With HISS, we obtain for the (010) surface of Ag2TeS2Se in Cmc21 (8.4 Å film) a calculated minimum direct band gap of 2.699 eV. Calculations on monoclinic N2 O1 Zr8 (010) in No. 12 (film thickness 11.5 Å) with PBEsol yield an E_surf of 2.21 J/m². With GAM, we obtain for tetragonal Ca1 Cl4 Cs1 Rb1 (100) in No. 107 (film thickness 10.6 Å) (remark: doubtful: it includes the strain energy of another functional's geometry) an E_surf of 0.18 J/m². With PBEsol, we obtain for a beryllium-for-silicon substitution (BeSi) (4-fold site) in hexagonal Ba1 O9 Si4 in No. 188 (on 1 of 8 sublattice sites) an energy of substitution of 5.31 eV. Calculations on a vanadium-for-antimony substitution (6-fold site) in rhombohedral Sb4 Te3 in No. 166 (on 1 of 16 sublattice sites) with HSE06 (remark: doubtful: it includes the strain energy of another functional's geometry) yield an energy of substitution of -1.89 eV. Calculations on a (100)-oriented film of N1 Sc3 Si1 (thickness ≈ 9 Å, indices referred to the ordered cell, Ga substituted for the outermost Sc) with HSE03+SOC yield a work function φ of 3.96 eV. Calculations on tetragonal Mo3 Nb1 W1 (110) in No. 107 (film thickness 6.7 Å) with HSE06 yield a calculated E_gap of 0.00 eV. Calculations on a substitutional bismuth impurity at the aluminum site in Heusler NbRu2Al (site fraction 1/8) with r2SCAN yield an energy of substitution of 4.19 eV. Calculations on a (11-20) film of Mg4PtPdGe2 (about 9 Å thick, with Zn for the outermost Mg) with PBEsol yield an electronic DOS in a window of about ±0.2 eV centered on the Fermi energy of 0.263 states/eV per atom. With HSE12, we obtain for tetragonal Br6 Cs2 Hg1 Pt1 (100) in No. 139 (film thickness 11.7 Å) a calculated minimum direct band gap of 2.434 eV. With r²SCAN+D3(BJ), we obtain for a (100) slab of tetragonal MgSO4 (anhydrous magnesium sulfate) in No. 82 (film thickness 13.1 Å) a calculated minimum direct band gap of 5.556 eV. Calculations on a selenium-for-boron substitution (SeB) in w-boron nitride (on 1 of 24 sublattice sites) with MACE-MPA-0 (machine-learned potential) yield an energy of substitution of 10.16 eV. Calculations on Tl2ZrCl4Br2 in C2/m with HISS yield a calculated E_gap of 4.66 eV. With r²SCAN+D3(BJ), we obtain for a neutral O vacancy in scheelite-type ScVO4 in I41/a (24-atom cell, from the pure elements) an E_form of 4.52 eV. With AM05, we obtain for the (110) surface of Sr3CaS4 in P4/mmm (14.7 Å film) a calculated minimum direct band gap of 2.493 eV. Calculations on a neutral platinum antisite on the indium site (Pt_In) in cubic In1 Pt1 V6 in No. 200 (32-atom simulation cell, with respect to the elemental phases) with PET-OMat-S (machine-learned potential) yield an E_form of -2.37 eV. In the lab, ZnSe (F-43m) shows a formation enthalpy of -38 kcal/mol (298 K). Calculations on rhombohedral ZnSe (zinc monoselenide) in No. 160 with PBEsol yield an E_form of -0.67 eV atom⁻¹. With MACE-MPA-0 (machine-learned potential), we obtain for rhombohedral Nb3 Ru8 Ta1 Ti4 in No. 166 a Voigt–Reuss–Hill shear modulus of 49.89 GPa, a Hill Young's modulus E_H of 138.5 GPa, a C11 of 277.7 GPa, a C12 of 172.4 GPa, a C13 of 167.6 GPa and a C33 of 281.8 GPa. Calculations on a zinc-for-lithium substitution (ZnLi) in tetragonal As1 Cu1 Li2 S4 in No. 121 (on 1 of 8 sublattice sites) with PET-OMat-S (machine-learned potential) yield an energy of substitution of 0.93 eV. Calculations on Hf3Zr3In in P63/m with MS1 yield an electronic DOS in a window of about ±0.4 eV centered on the Fermi energy of 1.005 states/eV per atom. Calculations on Si2GeSn in P2/m with r2SCAN yield a unit-cell edge length a of 7.081 Å, a lattice parameter b of 4.062 Å and a cell parameter along the c axis of 7.123 Å. Measurements on Mg2SiO4 (Imma) find a = 5.698, b = 11.438, c = 8.257 Å (diffraction, on the paper's own axes). Calculations on wadsleyite (Mg2SiO4) in Imma with r2SCAN yield a unit-cell edge length a of 5.694 Å, a lattice parameter b of 11.43 Å and a cell parameter along the c axis of 8.232 Å. With SG4, we obtain for monoclinic Au2 Ge1 Mg1 S3 Se1 in No. 8 a V/N of 21.8 Å³/atom. With r2SCAN, we obtain for an antimony-for-tellurium substitution (SbTe) (site 2 of 5) in monoclinic Cd2 Pb5 Se2 Te5 in No. 8 (on 1 of 15 sublattice sites) (remark: doubtful: it includes the strain energy of another functional's geometry) an energy of substitution of 1.42 eV. Calculations on orthorhombic Bi1 Na2 Rb1 (100) in No. 59 (film thickness 10.9 Å) with PBEsol yield a calculated minimum direct band gap of 0.394 eV. With PET-MAD-S 1.6 (machine-learned potential), we obtain for a neutral Te-on-Sc antisite (5-fold site) in Sc8P3Te3S in R-3m (30-atom cell, from the pure elements) an E_form of -1.19 eV. Calculations on Pt substituting for Zn in ZnO in F-43m (1 in 16) with r2SCAN yield a highest spin moment of any atom of 1.123 μ_B. With PBEsol, we obtain for monoclinic As1 Ge1 W1 (010) in No. 12 (film thickness 8.1 Å) an E_surf of 1.91 J/m². Calculations on W substituting for Nb in V3TaNb2C6 in P-1 (1 in 4) with r²SCAN+SOC yield an electronic DOS in a window of about ±0.4 eV centered on the Fermi energy of 0.421 states/eV per atom. Calculations on the (11-20) surface of KBr3 in R-3m (10.6 Å film) with PBEsol+D3(BJ) yield a conduction band minimum below the vacuum level of 4.16 eV. With r2SCAN, we obtain for monoclinic Co4 Ni3 Pd3 in No. 8 a unit-cell edge length a of 15.90 Å, a lattice parameter b of 2.602 Å and a cell parameter along the c axis of 6.091 Å. Calculations on a zinc-for-indium substitution (ZnIn) in cubic C1 In2 La6 in No. 225 (on 1 of 8 sublattice sites) with HSE06 yield an electronic DOS in a window of about ±0.4 eV centered on the Fermi energy of 0.810 states/eV per atom.